At the r²SCAN level, ordered GaAs$_{0.5}$Sb$_{0.5}$ [R3m] shows a volume per atom of 25.8 A^3/atom. According to PET-OMAD-S (machine-learned potential), Ag$_{2}$ZnSnS$_{4}$ (silver zinc tin sulfide) [I-42m] (at a pressure of 3 GPa) has a volume per atom of 21.3 A^3/atom. At the r²SCAN level, Pt5NiPdSi2 [I-4m2] (+0.5% biaxial strain in the (001) plane) shows a volume per atom of 15.9 A^3/atom. At the SevenNet-0 (machine-learned potential) level, Ta2Co [I4/mcm] shows a volume per atom of 15.6 A^3/atom. As measured, it has a volume of 15.49 Å³/atom (diffraction). According to GGA-PBEsol, Cs$_{2}$CuCl$_{3}$Br [I4mm] has a volume per atom of 30.0 A^3/atom. According to MACE-MPA-0 (machine-learned potential), Pb$_{2}$Sn$_{2}$ZnS$_{5}$ (lead tin zinc sulfide) [R3m] (remark: doubtful: it relaxed to a cell whose proportions differ from the given one's by over 8%) has a volume per atom of 25.4 A^3/atom. According to GGA-PBEsol, Co$_{6}$NiPd intermetallic [Pm] (ordering with Pm symmetry, 67% of pairs unlike) has a volume per atom of 11.0 A^3/atom. At the HSE06 level, LaAu$_{4}$Pb$_{3}$ intermetallic [P4/mmm] shows a volume per atom of 25.8 A^3/atom.